W5Si3-type Cr5Si3: calculated and measured properties

Formation energy: calculated: revTPSS -0.368 eV/atom; vdW-DF3-opt2 -0.289 eV/atom; revPBE -0.28 eV/atom; DFT (PBE) -0.303 eV/atom; DFT (PBEsol) -0.365 eV/atom; HSE06+D3 -0.118 eV/atom; PBE0 -0.019 eV/atom; vdW-DF-cx -0.321 eV/atom; r2SCAN+D4 -0.223 eV/atom; DFT (r2SCAN) -0.19 eV/atom; r2SCAN+D3 -0.241 eV/atom; optB88-vdW -0.206 eV/atom; AM05 -0.405 eV/atom; hybrid DFT (HSE06) -0.029 eV/atom | measured: -211.4 kJ/mol, or -0.2739 eV/atom (formation enthalpy, 298 K); -279.6 kJ/mol, or -0.36223 eV/atom (formation enthalpy, 298.15 K)
Volume: calculated: DFT (r2SCAN) 12.19 Å³/atom; PBE0 13.52 Å³/atom; DFT (LDA) 11.15 Å³/atom; hybrid DFT (HSE06) 13.56 Å³/atom; PET-OMATPES (a learned potential that was trained on r2SCAN), at its own relaxed structure and not DFT's 11.52 Å³/atom; HSE06+D3 12.77 Å³/atom; DFT (PBE) 11.77 Å³/atom; BEEF-vdW 11.78 Å³/atom; LAK 12.88 Å³/atom; DFT (PBEsol) 11.43 Å³/atom; r2SCAN-L 11.81 Å³/atom; vdW-DF2 12.36 Å³/atom; MS2 11.99 Å³/atom; r2SCAN0 14.99 Å³/atom | measured: 12.18 Å³/atom (diffraction)
Lattice constant a: calculated: DFT (LDA) 8.913 Å; optB86b-vdW 9.037 Å; PBE0 9.608 Å; PBE+D3 8.981 Å; hybrid DFT (HSE06) 9.645 Å; MS2 9.105 Å; rev-vdW-DF2 9.04 Å; revPBE+D3 8.935 Å; r2SCAN0 9.569 Å; DFT (PBEsol) 8.984 Å; DFT (r2SCAN) 9.172 Å; optB88-vdW 9.076 Å; r2SCAN+D3 9.133 Å; DFT (PBE) 9.07 Å | measured: 9.188 Å (T1 tetragonal)